First-principles data

formula & symmetry & case & measured & method & result \\
\hline
tellurium & P3$_1$21 & -1% uniaxial strain along [0001] & unstrained Te (P3121): band gap 0.33 eV & mBJ & calculated smallest valence-to-conduction band gap at the same k-point 0.900 eV \\
Ag2 Be1 Ge1 O4 & I$\bar{4}$, tetragonal & - & - & optB88-vdW & calculated smallest valence-to-conduction band gap at the same k-point 0.906 eV \\
Cs$_2$SeI$_4$ & I4/mmm & -1.2% biaxial strain in the (001) plane & - & DD-RSH-CAM & calculated smallest valence-to-conduction band gap at the same k-point 3.577 eV \\
Na$_2$MgZrTe$_4$ & P2/m & - & - & hybrid DFT (HSE06) & calculated smallest valence-to-conduction band gap at the same k-point 0.741 eV \\
tantalum pentoxide & Cmmm & - & Ta2O5 (Amm2): band gap 4.0 eV (powder, diffuse reflectance) & hybrid DFT (HSE06) & calculated smallest valence-to-conduction band gap at the same k-point 4.246 eV \\
orthorhombic barium disilicide & - & +1.6% biaxial strain in the (010) plane & BaSi2 (Pnma): smallest direct gap 1.39 eV (film, 500 nm, 295 K, direct absorption edge from photocurrent spectrum) & PBEsol0 & calculated smallest valence-to-conduction band gap at the same k-point 2.157 eV \\
SnSi3 & P2/m & - & - & PBE0 & calculated smallest valence-to-conduction band gap at the same k-point 1.244 eV \\
Ruddlesden-Popper Ba$_2$ZrO$_4$ & I4/mmm & - & - & GW (G₀W₀@r2SCAN) & calculated smallest valence-to-conduction band gap at the same k-point 5.023 eV \\
NaLi$_2$BrI$_2$ & I4/mmm & at 4 GPa & - & DD-r2SCANH & calculated smallest valence-to-conduction band gap at the same k-point 6.936 eV \\
BeLiVO4 & I-4 & +2.25% biaxial strain in the (100) plane & - & r2SCAN+D3(BJ)-ATM & calculated smallest valence-to-conduction band gap at the same k-point 4.001 eV \\
Pb$_2$ZnS$_3$ & C2/m & - & - & DFT (r2SCAN) & calculated smallest valence-to-conduction band gap at the same k-point 1.585 eV \\
CsNaCdO2 & C2/m & - & - & r2SCAN+rVV10 & calculated smallest valence-to-conduction band gap at the same k-point 1.920 eV \\
FrRbK$_2$OBr$_2$ & I4mm & on the lattice of FrRbK2OI2 & - & DSH & calculated smallest valence-to-conduction band gap at the same k-point 4.291 eV \\
SrMgAsH & P3m1 & - & - & MGGAC & calculated smallest valence-to-conduction band gap at the same k-point 3.421 eV \\
HgSb$_2$Se$_2$Cl$_2$ & C2/m & +1.6% biaxial strain in the (001) plane & - & hybrid DFT (HSE06) & calculated smallest valence-to-conduction band gap at the same k-point 1.456 eV \\
V$_2$MoO$_8$ & Cmm2 & -0.75% uniaxial strain along [010] & - & optB88-vdW & calculated smallest valence-to-conduction band gap at the same k-point 1.420 eV \\
MgCd$_2$Te$_3$ & Cmc2$_1$ & -1.5% uniaxial strain along [001] & - & hybrid DFT (HSE06) & calculated smallest valence-to-conduction band gap at the same k-point 2.162 eV \\
Cs2AgBr & P4/mmm & on the lattice of Cs2AgI & - & hybrid DFT (HSE06) & calculated smallest valence-to-conduction band gap at the same k-point 1.913 eV \\
YHOSe & P2$_1$/m & - & - & HISS & calculated smallest valence-to-conduction band gap at the same k-point 4.191 eV \\
Zn$_2$Zr$_3$O$_8$ & C2/m & - & - & DFT (r2SCAN) & calculated smallest valence-to-conduction band gap at the same k-point 4.025 eV \\
Cu$_2$AlBSe$_4$ & I$\bar{4}$ & - & - & hybrid DFT (HSE06) & calculated smallest valence-to-conduction band gap at the same k-point 2.648 eV; direction-averaged hole mass m$_h$ (harmonic mean) 0.488 m0 \\
rock-salt zinc oxide & Fm$\bar{3}$m & +3.6% shear strain between [110] and [001] & unstrained ZnO (P63mc): band gap 3.37 eV (powder, 10 K, photoluminescence) & HSE03 & calculated smallest valence-to-conduction band gap at the same k-point 3.475 eV \\
FrLuO$_2$ & P6$_3$/mmc & - & - & DFT (PBEsol) & calculated smallest valence-to-conduction band gap at the same k-point 2.764 eV \\
PbCl4 & C2/c & at 3 GPa & - & evGW@r2SCAN & calculated smallest valence-to-conduction band gap at the same k-point 3.751 eV \\